* tetragonal MnAl2Te4 (space group P-42m): r2SCAN+rVV10 energy separation to the next valence band of the same spin 0.00 eV
* TiTaFeRu (space group P4mm): r²SCAN local magnetic moment on Ti -0.31 μ_B, local magnetic moment on Ta -0.18 μ_B, local magnetic moment on Fe 1.66 μ_B, local magnetic moment on Ru 0.06 μ_B
* tetragonal TiPt7Ge2 (space group I4/mmm): r²SCAN interband imaginary permittivity ε″ at 3 eV 23, interband imaginary permittivity ε″ at 5 eV 8.1
* orthorhombic Au2BiSb (space group Pmmn): HSE06 calculated band gap with SOC 0.00 eV
* Hf2Ti3Bi (space group Fmmm): r²SCAN NN Ti–Ti separation 2.65 Å, Ti–Bi nearest-neighbor distance 2.85 Å, NN Hf–Hf separation 2.89 Å
* TlSbSe2 (space group P21/m): r2SCAN+rVV10 C46 -2.0 GPa
* tetragonal YbBe2Si2 (space group P4/nmm): r²SCAN density of states at the Fermi level 0.21 per eV per atom
* monoclinic Cs2AgU3S8 (space group Cm): r2SCAN+rVV10 total spin magnetization with SOC 4.67 μB per formula unit
* hexagonal YFe (space group P63/mmc): r2SCAN+rVV10 largest spin magnetic moment in an atom-centered sphere 1.80 μ_B
* trirutile iron(II) tantalate: r2SCAN+U largest spin magnetic moment in an atom-centered sphere 3.49 μ_B, min E(other magnetic orders) − min E(altermagnetic orders) -4.1 meV per magnetic atom [lab value: ordered moment = 4.08 μB (for Fe)]
* V3Fe (space group P4/mmm): r²SCAN total magnetic moment per atom 0.08 μB per atom
* monoclinic C5H12N2O3 (space group P2/c): r2SCAN+rVV10 cell volume per atom 8.0 Å3/atom [lab value: volume = 8.53 Å³/atom (100 K, diffraction)]
* KNaHgI4 (space group P21/m): r2SCAN+rVV10 Hg–I nearest-neighbor distance 2.77 Å, Na–I nearest-neighbor distance 3.15 Å, K–I nearest-neighbor distance 3.44 Å
* tetragonal Y2RuIr3Ge4 (space group P-4m2): r²SCAN Y 4d electron count per atom (filled states) 1.9, occupied Y 4d band center relative to the Fermi level -2.77 eV, Ru 4d electron count per atom (filled states) 7.5, occupied Ru 4d band center relative to the Fermi level -2.25 eV, Ir 5d electron count per atom (filled states) 8.1, occupied Ir 5d band center relative to the Fermi level -3.14 eV
* trigonal Mn2Se3 (space group P-3m1): r2SCAN+rVV10 total magnetic moment per atom 1.60 μB per atom
* orthorhombic PdUSe3 (space group Pnma): r²SCAN calculated electronic band gap 0.00 eV